Formula & Space group & Case & Functional & Remark & Result & lab value \\
\hline
MoWTaN$_{3}$ & P3m1 & - & PET-OMAD-S (machine-learned potential) & - & shear modulus (Hill average) 147.3 GPa; Young's modulus (Hill average) 385.6 GPa; elastic constant C11 533.6 GPa; elastic constant C12 201.6 GPa; elastic constant C13 238.2 GPa; elastic constant C33 617.2 GPa & - \\
Pt$_{3}$PdGe$_{4}$ & Pm & - & PET-OMat-S (machine-learned potential) & - & shear modulus (Hill average) 45.58 GPa; Young's modulus (Hill average) 123.1 GPa; Poisson's ratio (Hill average) 0.350; longitudinal speed of sound in a polycrystal 4.039 km/s; transverse speed of sound in a polycrystal 1.938 km/s; elastic Debye temperature 253.3 K & - \\
ordered Ba$_{0.5}$Sr$_{0.5}$ZrO$_{3}$ & Amm2 & - & rigid-ion Morse (force field) & doubtful & shear modulus (Hill average) 101.7 GPa; Young's modulus (Hill average) 257.0 GPa; elastic constant C11 387.0 GPa; elastic constant C12 78.61 GPa; elastic constant C13 77.21 GPa; elastic constant C33 387.8 GPa & - \\
Cd5Zn3SSe7 & R3m & - & Stillinger-Weber (force field) & - & shear modulus (Hill average) 31.16 GPa; Young's modulus (Hill average) 79.59 GPa; elastic constant C11 111.7 GPa; elastic constant C12 40.60 GPa; elastic constant C13 33.46 GPa; elastic constant C33 98.85 GPa & - \\
AlAuHf & F$\bar{4}$3m & - & GGA-PBEsol & - & shear modulus (Hill average) 63.41 GPa; Young's modulus (Hill average) 164.8 GPa; elastic constant C11 203.0 GPa; elastic constant C12 104.3 GPa; elastic constant C44 74.97 GPa & - \\
ZnF$_{2}$ & Pbcn & - & CHGNet 0.3.0 (machine-learned potential) & - & shear modulus (Hill average) 25.17 GPa; Young's modulus (Hill average) 69.26 GPa; Poisson's ratio (Hill average) 0.376; longitudinal speed of sound in a polycrystal 5.157 km/s; transverse speed of sound in a polycrystal 2.302 km/s; elastic Debye temperature 337.3 K & ZnF2 (P42/mnm): shear modulus 39.4 GPa; ZnF2 (rutile, P42/mnm): Poisson's ratio 0.341 (298 K, Hill average of single-crystal constants, ultrasonic pulse), longitudinal speed of sound 5.737 km/s (298 K, Hill average of single-crystal constants, ultrasonic pulse), transverse speed of sound 2.818 km/s (298 K, Hill average of single-crystal constants, ultrasonic pulse), Debye temperature 416.7 K (296 K, from elastic constants, from Hill average sound velocities at room temperature, ultrasonic pulse) \\
Sr2LaRuO6 & R-3 & - & MACE-MPA-0 (machine-learned potential) & - & shear modulus (Hill average) 35.24 GPa; Young's modulus (Hill average) 95.93 GPa; elastic constant C11 197.9 GPa; elastic constant C12 97.97 GPa; elastic constant C13 73.98 GPa; elastic constant C33 160.0 GPa & - \\
fluorite TiO$_{2}$ & Fm$\bar{3}$m & - & SevenNet-0 (machine-learned potential) & - & shear modulus (Hill average) 95.82 GPa; Young's modulus (Hill average) 256.4 GPa; elastic constant C11 566.4 GPa; elastic constant C12 112.8 GPa; elastic constant C44 49.08 GPa; Poisson's ratio (Hill average) 0.338 & TiO2 (phase not stated): Young's modulus 283 GPa (298 K, isotropic average from single-crystal elastic constants); TiO2 (rutile, P42/mnm): shear modulus 115 GPa, Poisson's ratio 0.278 \\
CdCsBr$_{3}$ & Pm$\bar{3}$m & with the lattice vectors of CsPbBr$_{3}$ & GGA-PBEsol & - & shear modulus (Hill average) 6.42 GPa; Young's modulus (Hill average) 15.40 GPa; elastic constant C11 15.23 GPa; elastic constant C12 5.16 GPa; elastic constant C44 7.56 GPa & unstrained CdCsBr3 (P63/mmc): shear modulus 7.7 GPa (G66, approximate) \\
GaBP2 & Ima2 & - & PET-MAD-S 1.6 (machine-learned potential) & - & shear modulus (Hill average) 81.13 GPa; Young's modulus (Hill average) 196.6 GPa & - \\
Ta$_{2}$WTi & C2/c & - & PET-OMAD-S (machine-learned potential) & - & shear modulus (Hill average) 29.99 GPa; Young's modulus (Hill average) 85.18 GPa; highest zone-centre vibration of the computed cell 237.2 cm⁻¹; energy relative to the C2/m order with 44% unlike pairs -0.171 meV/atom & - \\
AlBNAs & P3m1 & - & SevenNet-0 (machine-learned potential) & - & shear modulus (Hill average) 48.63 GPa; Young's modulus (Hill average) 130.8 GPa; elastic constant C11 203.2 GPa; elastic constant C12 90.88 GPa; elastic constant C13 102.9 GPa; elastic constant C33 292.6 GPa & - \\
Sc4AlN5 & C2/m & - & PET-OMAD-S (machine-learned potential) & - & shear modulus (Hill average) 156.3 GPa; Young's modulus (Hill average) 375.3 GPa; Poisson's ratio (Hill average) 0.200; longitudinal speed of sound in a polycrystal 9.810 km/s; transverse speed of sound in a polycrystal 6.005 km/s; elastic Debye temperature 898.5 K & - \\
Cu$_{3}$IrTi$_{4}$ & P4/mmm & - & MACE-MPA-0 (machine-learned potential) & - & shear modulus (Hill average) 25.10 GPa; Young's modulus (Hill average) 70.94 GPa; elastic constant C11 144.9 GPa; elastic constant C12 142.3 GPa; elastic constant C13 128.4 GPa; elastic constant C33 143.1 GPa & - \\
SnTiSi2O8 & Cmmm & - & MACE-MPA-0 (machine-learned potential) & - & shear modulus (Hill average) 139.8 GPa; Young's modulus (Hill average) 349.5 GPa & - \\
cubic SnMg$_{2}$ & - & with the lattice vectors of Mg$_{2}$Pb & MACE-MPA-0 (machine-learned potential) & - & shear modulus (Hill average) 17.45 GPa; Young's modulus (Hill average) 43.98 GPa; elastic constant C11 49.81 GPa; elastic constant C12 20.95 GPa; elastic constant C44 19.81 GPa; Poisson's ratio (Hill average) 0.260 & unstrained SnMg2 (Fm-3m): shear modulus 34.2 GPa (Voigt average from measured stiffnesses), C11 82.4 GPa (300 K), C12 20.8 GPa (300 K), C44 36.6 GPa (sound velocities) \\
WVO$_{5}$ & Pmn2$_{1}$ & - & SevenNet-l3i5 (machine-learned potential) & - & shear modulus (Hill average) 47.59 GPa; Young's modulus (Hill average) 127.5 GPa; Poisson's ratio (Hill average) 0.340; longitudinal speed of sound in a polycrystal 5.937 km/s; transverse speed of sound in a polycrystal 2.924 km/s; elastic Debye temperature 411.4 K & - \\
BiAgLi$_{2}$ & Cmcm & - & GGA-PBE & - & shear modulus (Hill average) 16.82 GPa; Young's modulus (Hill average) 42.43 GPa; Poisson's ratio (Hill average) 0.261; longitudinal speed of sound in a polycrystal 2.875 km/s; transverse speed of sound in a polycrystal 1.635 km/s; elastic Debye temperature 193.6 K & - \\
TaMoCo4 & P-6m2 & - & MACE-MPA-0 (machine-learned potential) & - & shear modulus (Hill average) 84.71 GPa; Young's modulus (Hill average) 225.1 GPa; elastic constant C11 347.1 GPa; elastic constant C12 161.6 GPa; elastic constant C13 155.2 GPa; elastic constant C33 330.3 GPa & - \\
AgNaO & R3m & - & MACE-MPA-0 (machine-learned potential) & - & shear modulus (Hill average) 13.39 GPa; Young's modulus (Hill average) 37.00 GPa; elastic constant C11 75.06 GPa; elastic constant C12 44.72 GPa; elastic constant C13 45.26 GPa; elastic constant C33 55.44 GPa & - \\
AlIn$_{2}$P$_{2}$As & P3m1 & with the lattice vectors of Ga$_{2}$AlP$_{2}$As & PET-MAD-S 1.6 (machine-learned potential) & - & shear modulus (Hill average) 29.65 GPa; Young's modulus (Hill average) 82.65 GPa; elastic constant C11 174.3 GPa; elastic constant C12 110.1 GPa; elastic constant C13 99.41 GPa; elastic constant C33 201.5 GPa & - \\
BiInIr & F$\bar{4}$3m & - & PET-MAD-S 1.6 (machine-learned potential) & - & shear modulus (Hill average) 32.80 GPa; Young's modulus (Hill average) 88.68 GPa; elastic constant C11 148.3 GPa; elastic constant C12 75.37 GPa; elastic constant C44 30.55 GPa; Poisson's ratio (Hill average) 0.352 & - \\
ordered Sn$_{0.25}$Si$_{0.75}$O$_{2}$ & C2 & - & rigid-ion Morse (force field) & - & shear modulus (Hill average) 21.71 GPa; Young's modulus (Hill average) 37.75 GPa & - \\
ordered Mg$_{0.5}$Zn$_{0.5}$O & Pmn2$_{1}$ & - & PET-MAD-S 1.6 (machine-learned potential) & - & shear modulus (Hill average) 37.80 GPa; Young's modulus (Hill average) 102.8 GPa & - \\